Compound; Symmetry; Functional; Second-order elastic constant C44 [GPa]; ν (Hill average); Isotropic aggregate V_P [km/s]; S-wave velocity of the polycrystalline material [km/s]; Debye temperature from elastic constants [K]; experimental value
Pt; Fm-3m; r2SCAN; 56.80; 0.412; 4.016; 1.554; 211.2; C44 76.5 GPa (fcc), Poisson's ratio 0.39 (fcc, 293 K), longitudinal speed of sound 3.96 km/s (298 K), transverse speed of sound 1730 m/s (293 K), Debye temperature 237 K (compiled low-temperature limit)